| Crystal | Space group | Case | Method | Result | experimental value |
|---|---|---|---|---|---|
| Ruddlesden-Popper Sr2HfO4 | I4/mmm | - | HSE06 | volume 15.1 Å^3/atom | - |
| Ru | Fm-3m | -1% biaxial strain in the (111) plane | MACE-MPA-0 (machine-learned potential) | volume 13.8 Å^3/atom | unstrained Ru (P63/mmc): volume = 13.57 Å³/atom (diffraction) |
| high-temperature cuprous cyanide | - | at the lattice parameters of AgCN | DD-PBE0 | theoretical minimum direct energy gap 5.172 eV | - |
| Pb$_6$S$_5$Se | C2/m | +0.8% uniaxial strain parallel to [100] | HSE06 | volume 27.1 Å^3/atom | - |